[r2SCAN] LaCuPO (P4/nmm): ΔE_f = -1.96 eV per atom
[r2SCAN+rVV10] RhPaTe2 (P2_1/m): ΔE_f = -0.88 eV per atom
[r2SCAN] Zr2Ni (C2/m): ΔE_f = -0.29 eV per atom [observed: Zr2Ni (I4/mcm): formation enthalpy -93.61 kJ/mol, or -0.3234 eV/atom (298 K, direct synthesis calorimetry)]
[r2SCAN] ordered Mg1.5Zn3.5Al (R-3m): ΔE_f = -0.06 eV per atom